Computed values

Task: estimate the GGA-PBEsol result for CdHgSSe [P3m1].
Answer: isotropic shear modulus μ (Hill approximation) 14.83 GPa, VRH Young's modulus 40.85 GPa, elastic stiffness coefficient c11 76.62 GPa, elastic stiffness coefficient c12 48.30 GPa, elastic stiffness coefficient c13 40.03 GPa and elastic stiffness coefficient c33 88.36 GPa

Q: What does MACE-MPA-0 (machine-learned potential) give for LiHgB2C2 [P-3m1] (remark: doubtful: it relaxed to a cell whose proportions differ from the given one's by over 8%)?
A: The isotropic shear modulus μ (Hill approximation) is 37.06 GPa, the VRH Young's modulus is 98.52 GPa, the elastic stiffness coefficient c11 is 385.1 GPa, the elastic stiffness coefficient c12 is 146.3 GPa, the elastic stiffness coefficient c13 is 8.74 GPa and the elastic stiffness coefficient c33 is 75.98 GPa.

Q: What does GGA-PBEsol give for elpasolite Cs2NaLaCl6?
A: The isotropic shear modulus μ (Hill approximation) is 9.65 GPa, the VRH Young's modulus is 24.88 GPa, the elastic stiffness coefficient c11 is 41.36 GPa, the elastic stiffness coefficient c12 is 8.77 GPa, the elastic stiffness coefficient c44 is 6.70 GPa and the ν_H is 0.289.

Task: estimate the PET-MAD-S 1.6 (machine-learned potential) result for YGaAl4N6 [Cm].
Answer: isotropic shear modulus μ (Hill approximation) 86.25 GPa, VRH Young's modulus 223.2 GPa, ν_H 0.294, polycrystalline longitudinal sound velocity 8.447 km s⁻¹, shear sound speed (polycrystalline) 4.564 km s⁻¹ and Debye temperature Θ_D from the average sound velocity 667.7 K

Q: What does PBE+D3(BJ) give for IrS2 [Pnma]?
A: The isotropic shear modulus μ (Hill approximation) is 76.84 GPa and the VRH Young's modulus is 194.6 GPa.

As measured, BP (F-43m) has a shear modulus of 136 GPa and a Young's modulus of 362 GPa (polycrystal, nanoindentation).
Task: estimate the DFT-LDA result for BP [P6_3/mmc].
Answer: isotropic shear modulus μ (Hill approximation) 48.66 GPa, VRH Young's modulus 120.0 GPa, elastic stiffness coefficient c11 423.5 GPa, elastic stiffness coefficient c12 129.2 GPa, elastic stiffness coefficient c13 0.28 GPa and elastic stiffness coefficient c33 26.22 GPa

Task: estimate the DFT-LDA result for zincblende MgTe.
Answer: isotropic shear modulus μ (Hill approximation) 12.22 GPa, VRH Young's modulus 33.16 GPa, elastic stiffness coefficient c11 48.39 GPa, elastic stiffness coefficient c12 33.91 GPa and elastic stiffness coefficient c44 17.34 GPa

Task: estimate the MACE-MPA-0 (machine-learned potential) result for WMoNi3Al7 [P312].
Answer: isotropic shear modulus μ (Hill approximation) 55.43 GPa, VRH Young's modulus 146.2 GPa, elastic stiffness coefficient c11 180.7 GPa, elastic stiffness coefficient c12 107.1 GPa, elastic stiffness coefficient c13 92.80 GPa and elastic stiffness coefficient c33 281.6 GPa

When Nb (Im-3m) is measured, the shear modulus is 37.2 GPa (293 K), the Young's modulus is 104 GPa (bcc), the C11 is 247.4 GPa (bcc, single crystal, ultrasonic), the C12 is 135 GPa (single crystal, 300 K), the C44 is 29.3 GPa (single crystal, 298 K) and the Poisson's ratio is 0.397 (bcc).
Q: What does PET-OMAD-S (machine-learned potential) give for bcc Nb?
A: The isotropic shear modulus μ (Hill approximation) is 22.19 GPa, the VRH Young's modulus is 63.40 GPa, the elastic stiffness coefficient c11 is 196.3 GPa, the elastic stiffness coefficient c12 is 123.0 GPa, the elastic stiffness coefficient c44 is 15.66 GPa and the ν_H is 0.428.

Q: What does PET-OMat-S (machine-learned potential) give for CoNi3Ge2Si2 [Pm]?
A: The isotropic shear modulus μ (Hill approximation) is 64.45 GPa, the VRH Young's modulus is 170.0 GPa, the ν_H is 0.319, the polycrystalline longitudinal sound velocity is 5.845 km s⁻¹, the shear sound speed (polycrystalline) is 3.013 km s⁻¹ and the Debye temperature Θ_D from the average sound velocity is 429.8 K.

Q: What does MACE-MPA-0 (machine-learned potential) give for AuAg9InGe [Pm]?
A: The isotropic shear modulus μ (Hill approximation) is 19.39 GPa, the VRH Young's modulus is 53.63 GPa, the ν_H is 0.383, the polycrystalline longitudinal sound velocity is 3.164 km s⁻¹, the shear sound speed (polycrystalline) is 1.377 km s⁻¹ and the Debye temperature Θ_D from the average sound velocity is 175.6 K.

Task: estimate the MACE-MPA-0 (machine-learned potential) result for Cr3ReSi4 [R3].
Answer: isotropic shear modulus μ (Hill approximation) 124.5 GPa, VRH Young's modulus 313.0 GPa, elastic stiffness coefficient c11 372.6 GPa, elastic stiffness coefficient c12 126.2 GPa, elastic stiffness coefficient c13 138.5 GPa and elastic stiffness coefficient c33 379.1 GPa